Within r²SCAN+rVV10, Ag8AuTe6 (space group R-3) is found to have a volume of 24.1 Å³ per atom.
NpO₁₂Pu₃Rb₄ (space group I4/mmm, No. 139) was studied in r²SCAN+U, where its volume equals 16.0 Å³ per atom.
FeHf₆Sn₂ (space group P6̄2m, No. 189) was studied in r2SCAN meta-GGA, where its volume equals 20.7 Å³ per atom.
Within r2SCAN meta-GGA, FeNi₆Sb (space group P4/mmm, No. 123) is found to have a volume of 11.8 Å³ per atom.
Within r2SCAN meta-GGA, F₉K₃SnZn₂ (space group P3̄m1, No. 164) is found to have a volume of 15.4 Å³ per atom.
Br₈CdCo₂K (space group P1, No. 1) was studied in r²SCAN+U+rVV10, where its volume equals 29.7 Å³ per atom.
Within r2SCAN meta-GGA, Ni₅Pt₆Ti (space group C2/m, No. 12) is found to have a volume of 13.4 Å³ per atom.
Within r2SCAN meta-GGA, Ca₂Cl₂O₃Si (space group I4/m, No. 87) is found to have a volume of 16.7 Å³ per atom. In experiments on Ca2Cl2O3Si (I4), the volume is 16.71 Å³/atom (diffraction).
Cu₃Ge₄RhSr₂ (space group P4̄m2, No. 115) was studied in r2SCAN meta-GGA, where its volume equals 18.5 Å³ per atom.
Within r²SCAN+rVV10, Ag₄Hg₃Se₉Sn₂ (space group P1, No. 1) is found to have a volume of 26.9 Å³ per atom.
Within r²SCAN+rVV10, PaS₁₂Tl₄U₃ (space group Im3̄m, No. 229) is found to have a volume of 27.8 Å³ per atom.
Within r2SCAN meta-GGA, Ca₂LuO₆Sb (space group R3̄, No. 148) is found to have a volume of 13.0 Å³ per atom.